We ran GGA-PBEsol on monoclinic Ga3AlO6 in Cm and found that its calculated E_gap is 2.72 eV. Experimentally, Al0.5Ga1.5O3 (alloy, monoclinic beta, C2/m) has a band gap of 5.15 eV (film, XPS energy loss onset).
When tetragonal CsRbSr2I6 in P4/mmm (pressurized to 2 GPa) is calculated with GGA-PBEsol, the calculated E_gap is 3.52 eV.
When tetragonal CuInSe2 in P-4m2 is calculated with HSEsol, the calculated E_gap is 0.60 eV. In the lab, CuInSe2 (chalcopyrite, I-42d) shows a band gap of 1.02 eV (approximate).
We ran HSE06@PBE on parascandolaite (KMgF3) (ε_biax = +2% in the (001) plane) and found that its calculated E_gap is 9.30 eV.